First-principles data

| Crystal | Space group | System | Functional | Remark | Result | observed |
|---|---|---|---|---|---|---|
| CuMgZnAlTe4 | I-4 | - | r²SCAN | - | static dielectric constant 9.4 | - |
| LaPdMnGe2 | I-4m2 | +2% biaxial strain in the (110) plane | GAM | - | calculated band gap 0.00 eV | - |
| Y4AsBiSb2 | Cmmm | -3.6% (001) biaxial strain | MACE-MPA-0 (machine-learned potential) | - | volume 27.8 Å³ per atom | - |
| Y2O3 | C2/m | - | r²SCAN | - | highest zone-centre vibration of the computed cell 602.8 cm⁻¹ | - |
| CsAcSeTe | R3m | - | PET-OMat-S (machine-learned potential) | without LO-TO splitting | highest zone-center phonon 125 cm⁻¹ | - |
| ScNbS4 | C2/m | - | r²SCAN | without LO-TO splitting | highest zone-center phonon 465 cm⁻¹ | - |
| Ca2IrZn6 | P-3m1 | - | PBEsol | doubtful | density of states within about 0.2 eV of the Fermi level 0.331 states/eV per atom | - |
| FeAsTe | P21/c | -2% uniaxial strain along [010] | N12 | - | calculated smallest direct gap 0.810 eV | - |
| Cu3Ir4Ge2 | P-3m1 | in the unit cell of Cu3Co4Ge2 | HSE06 | - | calculated band gap 0.00 eV | - |
| ScTa2Ga4 | I4/mmm | - | HSE06 | - | density of states within about 0.2 eV of the Fermi level 0.286 states/eV per atom | - |
| Cu2CdSnSeSTe2 | Cm | - | PBEsol+D3(BJ) | - | formation energy -0.21 eV per atom | - |
| Ti4RuPd | P4/mmm | -3% (001) biaxial strain | r²SCAN | without LO-TO splitting | highest zone-center phonon 332 cm⁻¹ | - |
| vacancy-ordered double perovskite Cs2TeBr6 | - | - | OFR2 | - | volume 35.4 Å³ per atom | volume 35.85 Å³/atom (diffraction) |
| Ga3Al2N4P | Cm | -1% biaxial strain in the (010) plane | HISS | - | calculated smallest direct gap 2.213 eV; energy relative to the unstrained cell 3.067 meV/atom; mean in-plane stress, positive in tension -4.076 GPa | - |
| NaGaSe2 | I-42d | - | r²SCAN+D3(BJ) | - | formation energy -1.02 eV per atom | - |
| TiSi4C5 | I-4 | +3.6% (001) biaxial strain | PBEsol | - | lowest optical phonon at the zone centre (negative if imaginary) 283.3 cm⁻¹; mean electronic relative permittivity 10.03; long-wavelength refractive index (mean over directions) 3.167; birefringence (extraordinary less ordinary index) -0.065 | - |